Calculated properties

Nb3Pd2 (I4/mmm), +1.5% biaxial strain in the (001) plane by HSE06 => calculated VBM–CBM gap 0.00 eV
KNa2H3F6 (C2/m) by PBEsol => formation energy -2.29 eV atom⁻¹
CsRbZn2Bi2 (P4mm) by PBEsol (remark: without LO-TO splitting) => ω$_{max}$(Γ) 150 1/cm
FeGa$_{2}$Te$_{4}$ (P$\bar{4}$2m) by MACE-MPA-0 (machine-learned potential) (remark: not the ground state) => Hill-averaged shear modulus G$_{H}$ 17.83 GPa, Hill Young's modulus E$_{H}$ 45.54 GPa, elastic stiffness coefficient c$_{11}$ 49.90 GPa, elastic stiffness coefficient c$_{12}$ 26.24 GPa, elastic stiffness coefficient c$_{13}$ 27.01 GPa, elastic stiffness coefficient c$_{33}$ 45.76 GPa
TiSSe (Pmn21) by vdW-DF3-opt2 => volume per atom 20.6 Å^3/atom
L12 CrPt$_{3}$, +2.25% biaxial strain in the (110) plane, other dimensions held by HSE06 => magnetic moment 0.70 μB/atom [experiment: unstrained Cr0.25Pt0.75 (Pm-3m): saturation moment per atom 0.63 μB (spontaneous magnetization)]
AgMgRbTe$_{2}$ (I$\bar{4}$m2), +1% uniaxial strain along [001], other dimensions held by r²SCAN => calculated VBM–CBM gap 2.01 eV
MoNb$_{2}$ (P4/mmm) by HSE03 => DOS within ~0.4 eV of E$_{F}$ 0.850 states/eV per atom